Task: estimate the GW (G0W0 from PBE) result for hexagonal gallium phosphide (+3% isotropic strain within the (0001) plane).
Answer: calculated smallest direct gap 1.282 eV
Experiment gives GaP (P63mc) a band gap of 2.19 eV (nanostructure, film, 10 K, photoluminescence excitation).

Q: What does PBE0@PBE give for a 2D sheet of CaHI (calcium hydride iodide)?
A: The calculated smallest direct gap is 6.067 eV.

Task: estimate the PBE0@PBE result for Al2As3In (space group #156).
Answer: calculated smallest direct gap 2.249 eV

Task: estimate the HSEsol result for ScGeBi3Se7 (space group P3m1) (+1.8% shear strain between [0001] and [11-20]).
Answer: calculated smallest direct gap 1.061 eV

Task: estimate the B3PW91 result for 1T-HfSe2 (space group P-3m1) (-0.8% biaxial strain in the (0001) plane).
Answer: calculated smallest direct gap 2.527 eV
In experiments on unstrained HfSe2 (1T, P-3m1), the smallest direct gap is 2.02 eV (reflectivity).

Q: What does GW (G0W0 from LDA) give for Mo2SSe2Te (space group P3m1) (+0.5% biaxial strain in the (0001) plane) (remark: doubtful)?
A: The calculated smallest direct gap is 1.835 eV.

Q: What does DFT-LDA give for W2S3Se (space group Cm) (-1% biaxial strain in the (100) plane)?
A: The calculated smallest direct gap is 1.398 eV.

Task: estimate the PBE0@PBE result for PbSeSn2Te2 (space group #11).
Answer: calculated smallest direct gap 0.932 eV